DFT results

Crystal & Symmetry & Case & observed & Theory & Remark & Theoretical band-gap energy [eV] \\
\hline
PtTiS$_2$Se$_2$ & P$\bar{3}$m1, no. 164 & - & - & B3PW91 & - & 0.76 \\
WZnN$_2$ & P6$_3$mc, no. 186 & at 20 gigapascals & - & PBEsol & - & 0.00 \\
ordered In$_{0.75}$Al$_{0.25}$P$_{0.5}$Sb$_{0.5}$ & Amm2, no. 38 & - & - & AM05 & doubtful: the gap is so narrow that the bands may be crossed or inverted & 0.02 \\
SrY4Ag5 & P4/mmm & - & - & HSE06 & - & 0.00 \\
InHg$_2$AgSe$_4$ & C2, no. 5 & - & - & HSE06 & - & 0.38 \\
ordered SnTe$_{0.25}$S$_{1.75}$ & P3m1, no. 156 & (0001) biaxial strain, ε = -1.5% & - & LDA & - & 0.57 \\
Sn$_3$CdO$_4$ & P4mm, no. 99 & with the lattice vectors of MgSn$_3$O$_4$ & - & HSE06 & - & 0.00 \\
SbF3 & Ama2 & - & optical gap = 4.3 eV (UV-vis-NIR absorption edge) & HSE06+D3 & - & 5.63 \\
Be4CdS5 & P3m1 & - & - & DD-PBE0 & - & 2.35 \\
Ta3NbO6 & P-1 & -1.2% uniaxial strain along [100] & - & r²SCAN & - & 0.52 \\
Ca2SrUO6 & R-3 & - & - & TASK & - & 2.74 \\
C$_{16}$H$_8$N$_2$ & P$\bar{1}$, no. 2 & at 1 gigapascals & - & DD-r2SCANH & - & 2.76 \\